According to PBEsol, the (100) surface of Hf2Pd (I4/mmm) (4.9 Å film) has an E_vac − E_F of 3.8 eV. According to PBEsol, a (010) slab of Cs2Rb (Fmmm) (15.1-Å-thick slab) has an E_vac − E_F of 2.1 eV. According to PBE, Sb substituting for W in a sheet of TaWSe4 (16.7% Sb) has an E_vac − E_F of 5.3 eV. At the PBE+D3(BJ) level, a sheet of CuAl2S4 (R3m) (N = 2 layers) (remark: doubtful) shows an E_vac − E_F of 6.6 eV. At the LDA level, a (11-20) slab of SrZrO2 (R3m) (7.3-Å-thick slab) shows an E_vac − E_F of 1.9 eV. According to optB86b-vdW, a (010) slab of WMoIn2As2 (C2/m) (8.3-Å-thick slab) has an E_vac − E_F of 4.3 eV. At the PBE level, a (001) slab of PtCu4 (Immm) (13.2-Å-thick slab) shows an E_vac − E_F of 4.3 eV. At the PBE level, a (110) slab of half-Heusler ScAuSn (20.7-Å-thick slab) shows an E_vac − E_F of 4.0 eV. According to r2SCAN, a sheet of TaPtS3Se (Pm) (N = 2 layers) has an E_vac − E_F of 5.0 eV. According to PBEsol, a (111) slab of fluorite-type nickel disilicide (12.4-Å-thick slab) has an E_vac − E_F of 4.6 eV. In experiments on NiSi2 (Fm-3m), the work function is 5.03 eV. At the LDA level, a (100) slab of epsilon-Cu3Sn (Pmmn) (8.5-Å-thick slab) shows an E_vac − E_F of 4.9 eV. At the PBEsol level, a (110) film of europium monoxide (EuO) (approx. thickness 9 Å, Ce instead of the outermost Eu) shows an E_vac − E_F of 2.4 eV. According to PBEsol, a (10-10) slab of NiCuSb2 (P-3m1) (7.0-Å-thick slab) has an E_vac − E_F of 4.7 eV. According to PBE, a (100) slab of LaPd2Si2 (I4/mmm) (6.5-Å-thick slab) has an E_vac − E_F of 3.9 eV. According to PBEsol, a (001) film of Zr2N2O (~8 Å thick, indexed on the ordered crystal's axes, outermost O replaced by Se) has an E_vac − E_F of 4.6 eV. At the PBEsol level, the (010) surface of orthorhombic MnCoSi (Pnma) (7.2 Å film) shows an E_vac − E_F of 4.8 eV. At the PW91 level, a (111) film of cobalt (Co) (ca. 14 Å thick) shows an E_vac − E_F of 5.1 eV. According to PW91, Pb_Bi in a sheet of BiSbSeTe2 (site fraction 1/4) has an E_vac − E_F of 5.3 eV. According to PBE, a (001) slab of Hf2ZrC3 (Immm) (9.8-Å-thick slab) has an E_vac − E_F of 3.5 eV. According to r2SCAN+rVV10, the (010) surface of Ni2GeSi (Pmc21) (5.6 Å film) has an E_vac − E_F of 4.5 eV. According to PBE, a (100) slab of Ru5Ni (Pmn21) (6.8-Å-thick slab) has an E_vac − E_F of 4.5 eV. At the r2SCAN level, a sheet of NbWS2Se2 shows an E_vac − E_F of 6.0 eV. At the PBEsol level, a (010) slab of Fe3PtPdNi (Amm2) (3.7-Å-thick slab) shows an E_vac − E_F of 4.8 eV. At the PBEsol level, a (001) slab of WMo2Si6 (C222) (6.6-Å-thick slab) shows an E_vac − E_F of 4.3 eV. According to PBEsol, a sheet of TiSnS4 (P2/m) (1-layer-thick film) (remark: doubtful) has an E_vac − E_F of 6.3 eV. According to PBE, a (10-10) slab of delafossite PdCoO2 (R-3m) (5.8-Å-thick slab) has an E_vac − E_F of 5.1 eV. When PdCoO2 (R-3m) is measured, the work function is 7.8 eV (single crystal, (0001) face, scanning tunnelling microscopy). At the PBE level, a (101) slab of dinickel boride (Ni2B) (I4/mcm) (6.5-Å-thick slab) shows an E_vac − E_F of 4.8 eV. According to PBEsol, a (101) slab of khatyrkite (Al2Cu) (9.4-Å-thick slab) has an E_vac − E_F of 4.6 eV. According to PBE, the (010) surface of ZrGeSi (Fdd2) (6.8 Å film) has an E_vac − E_F of 3.6 eV. According to optB86b-vdW+U, a (100) slab of NbTiO4 (I-4m2) (7.9-Å-thick slab) has an E_vac − E_F of 3.9 eV. At the PBE level, a (110) slab of ZrPtSi (F-43m) (4.3-Å-thick slab) shows an E_vac − E_F of 3.5 eV. According to LDA, a (001) slab of Ni3Sn2Sb2 (C2/m) (10.2-Å-thick slab) has an E_vac − E_F of 4.6 eV.